Crystal, Space group, Case, expt., Method, Remark, Computed band gap [eV]
AlGa2N3, Cmc21, -, "AlGa2N3 (alloy, P63mc): band gap 4.09 eV (film, photoluminescence peak)", HSE06@PBE, -, 4.0
BaZrN2, -, "(100) surface slab, ~10 Å thick", -, sX-LDA, -, 1.7
Pd3NiZn2, Cmmm, -, -, DFT-HSE06, -, 0.0
Pt2PdGe4, R-3m, "(11-20) facet, slab thickness = 9.9 Å", -, DFT-HSE06, -, 0.0
HfZrVTe6, R3, -, -, DFT (LDA), -, 0.0
Sc3SiTe2, C2/m, -, -, HSE12, -, 0.0
SrGe2As2, R-3m, "nanosheet, 2 ML", -, DFT-HSE06, -, 0.5
PtCoGa, P-1, -, -, DFT-r2SCAN, -, 0.0
TaWN, P4/nmm, "(100) facet, slab thickness = 9.2 Å", -, HSE12s, -, 0.0
YbPb3, Pm-3m, "(111) surface, 5.6 Å film", "bulk YbPb3 (L1_2, Pm-3m): band gap 0 eV (a metal, no gap)", r2SCAN+SOC, -, 0.0
RhAg3Zn4, P4/mmm, "(110) surface, 8.6 Å film", -, HISS, -, 0.0
W2Mo2S2Te5Se, Cm, -, -, HSE06+D3(BJ), -, 1.2
La4YSn3, I4/mcm, "(101) surface, 8.3 Å film", -, DFT-PBEsol, -, 0.0
DyAgPb, P63mc, -, -, DFT-r2SCAN, -, 0.0
BaMgBiH, P3m1, -, -, DFT-HSE06, -, 2.0
Rb2AsOF5, I4mm, "(100) surface, 8.9 Å film", -, DFT-HSE06, -, 5.4
ZrNb2MoB4, C2/m, -, -, DFT-r2SCAN, -, 0.0
Cs2GeCl4Br2, I4/mmm, "(100) facet, slab thickness = 11.1 Å", -, DFT-HSE06, -, 3.1
ScMn2Al4, I4/mmm, -, -, DFT-HSE06, -, 0.0
KPtO6I, P312, "(11-20) facet, slab thickness = 10.4 Å", -, DFT-HSE06, -, 2.3
KRhSe2, P-3m1, "(10-10) facet, slab thickness = 13.2 Å", -, GW (G₀W₀@PBEsol), -, 1.3
InSb2Se, P-1, "(010) facet, slab thickness = 13.9 Å", -, sX-LDA, -, 1.0
Mg4Co, C2/c, -, -, DFT-r2SCAN, -, 0.0
Y2Zn6Ge3, P-62m, "(10-10) facet, slab thickness = 6.5 Å", -, SG4, -, 0.0
rhombohedral As, -, "nanosheet, 1L nanosheet", bulk As (grey amorphous): band gap 1.2 eV (300 K), HSE06+D3(BJ), -, 2.4
NbW2Mo4, I4mm, "(110) surface, 11.1 Å film", -, r2SCAN+SOC, -, 0.0
BaZn2Al, R-3m, "(11-20) facet, slab thickness = 4.4 Å", -, DFT-HSE06, -, 0.0
CaBe2Ge2-type SrPd2Sb2, -, "(100) facet, slab thickness = 9.3 Å", "bulk SrPd2Sb2 (CaBe2Ge2 type, P4/nmm): band gap 0 eV (a metal, no gap)", DFT-HSE06, -, 0.0
Hf2PdAg3, P4mm, -, -, optPBE-vdW, -, 0.0
Hf3SnSe8, P2/m, -, -, HSE06+D3, -, 0.5
TiPt3S3Se5, Cm, -, -, vdW-DF, doubtful: the gap is so narrow that the bands may be crossed or inverted, 0.1
Ti2Pd2InBi, I-42d, -, -, sX-LDA, -, 0.2